r2SCAN+U predicts that tetragonal FeBiO3 (space group P4mm) has a mean atomic volume of 13.3 Å^3/atom. Measurements on FeBiO3 (R3c) find a volume of 12.47 Å³/atom (295 K, diffraction). r2SCAN+rVV10 gives SrCaSn2N4 (space group R-3m) a mean atomic volume of 13.6 Å^3/atom. PBEsol predicts that hexagonal Nb5N6 (space group P63/mcm) has a mean atomic volume of 10.9 Å^3/atom. Experimentally, it has a volume of 11.02 Å³/atom (diffraction). r2SCAN gives monoclinic MgAg2GeS4 (space group Pc) a mean atomic volume of 22.4 Å^3/atom. r2SCAN+rVV10 predicts that cubic InRuCoZr (space group F-43m) has a mean atomic volume of 16.0 Å^3/atom. r2SCAN gives hexagonal IrOsRe6 (space group P-6m2) a mean atomic volume of 14.5 Å^3/atom. r2SCAN predicts that monoclinic LaAsO (space group C2/m) has a mean atomic volume of 21.1 Å^3/atom. r2SCAN gives rock-salt InSe (space group Fm-3m) a mean atomic volume of 25.2 Å^3/atom. r2SCAN predicts that orthorhombic ScHoS3 (space group Pnma) has a mean atomic volume of 21.1 Å^3/atom. r2SCAN+rVV10 predicts that ZrTe3 (space group P21/m) has a mean atomic volume of 29.5 Å^3/atom. Measurements on it find a volume of 28.95 Å³/atom (293 K, diffraction). r2SCAN+rVV10 gives Li5Ir4F (space group R-3m) a mean atomic volume of 12.0 Å^3/atom. r2SCAN+rVV10 predicts that tetragonal AlGa3Li2As2Te4 (space group P-4m2) has a mean atomic volume of 26.8 Å^3/atom. r2SCAN+rVV10 predicts that trigonal PbLiAt3 (space group P3m1) has a mean atomic volume of 41.2 Å^3/atom. r2SCAN+rVV10 predicts that Ag2ZnSnS4 (space group I-4) has a mean atomic volume of 22.6 Å^3/atom. r2SCAN gives triclinic V15F32 (space group P-1) a mean atomic volume of 11.3 Å^3/atom. r2SCAN predicts that Ti4B2C2O (space group P63/mmc) has a mean atomic volume of 9.5 Å^3/atom. r2SCAN gives hexagonal Ga2In7Ni9 (space group P-62m) a mean atomic volume of 16.3 Å^3/atom. LDA predicts that rhombohedral Sn3La (space group R-3m) has a mean atomic volume of 26.0 Å^3/atom. As measured, Sn3La (Pm-3m) has a volume of 27.17 Å³/atom (diffraction). r2SCAN+rVV10 predicts that orthorhombic BiNd2O2 (space group Cmce) has a mean atomic volume of 22.3 Å^3/atom. rev-vdW-DF2 gives tetragonal La3SrCsTe10 (space group I4mm) (no spin) a mean atomic volume of 34.1 Å^3/atom. r2SCAN predicts that tetragonal Sn2CuCoTi2 (space group P-4m2) has a mean atomic volume of 17.5 Å^3/atom. r2SCAN gives orthorhombic Zn5Au5Ca2 (space group Pmmm) a mean atomic volume of 18.7 Å^3/atom. optB86b-vdW predicts that LaAuBi2 (space group P4/nmm) has a mean atomic volume of 27.6 Å^3/atom. r2SCAN gives hexagonal SrTe (space group P63/mmc) a mean atomic volume of 38.2 Å^3/atom. r2SCAN gives cubic AlTa3 (space group Pm-3n) a mean atomic volume of 17.4 Å^3/atom. rev-vdW-DF2 gives orthorhombic PdRb2Ge2S6 (space group Immm) a mean atomic volume of 28.6 Å^3/atom. r2SCAN predicts that CsZnInTe3 (space group C2/c) has a mean atomic volume of 38.8 Å^3/atom. HSEsol predicts that ZrIrSb (space group F-43m) has a mean atomic volume of 20.4 Å^3/atom. r2SCAN gives V2CAs MAX phase a mean atomic volume of 11.8 Å^3/atom. r2SCAN gives tetragonal PtCo3 (space group I4/mmm) a mean atomic volume of 12.2 Å^3/atom. r2SCAN gives orthorhombic NiFe3 (space group Cmmm) a mean atomic volume of 11.5 Å^3/atom. r2SCAN predicts that Sr4ThRh4Ge4H5F (space group I-4m2) has a mean atomic volume of 17.8 Å^3/atom.